First-principles data

According to DFT (r2SCAN), Ga2Ge2O7 (C2/c, No. 15) has an atomic volume of 12.1 Å³/atom.
According to hybrid DFT (HSE06), Ti3In (P4/mmm) has an atomic volume of 18.0 Å³/atom.
According to DFT (PBEsol), HfPtNiIn (F-43m) has an atomic volume of 16.3 Å³/atom.
At the PBEsol+D3(BJ) level, CdIn2SnAs4 (I-42m, No. 121) shows an atomic volume of 27.1 Å³/atom.
According to DFT (r2SCAN), Ti6Mo3WRh2 (I4mm) has an atomic volume of 15.4 Å³/atom.
According to PET-OMat-S (machine-learned potential), rock-salt thorium monocarbide has an atomic volume of 19.2 Å³/atom.
According to DFT (PBEsol), RuPtNi3Al3 (Amm2, No. 38) has an atomic volume of 12.4 Å³/atom.
According to DFT (r2SCAN), Sc2Se (I4/mmm, No. 139) has an atomic volume of 19.4 Å³/atom.
At the DFT-LDA level, SrCa2P2 (P-3m1, No. 164) shows an atomic volume of 26.8 Å³/atom.
According to DFT (r2SCAN), HfTaSi (I4/mmm, No. 139) has an atomic volume of 17.7 Å³/atom.
At the DFT (r2SCAN) level, Mg5Rh6Te (Cmmm, No. 65) shows an atomic volume of 15.0 Å³/atom.
As measured, NiFe (P4/mmm) has a volume of 11.49 Å³/atom (diffraction). According to MEAM (force field), NiFe (P2/m, No. 10) has an atomic volume of 11.5 Å³/atom.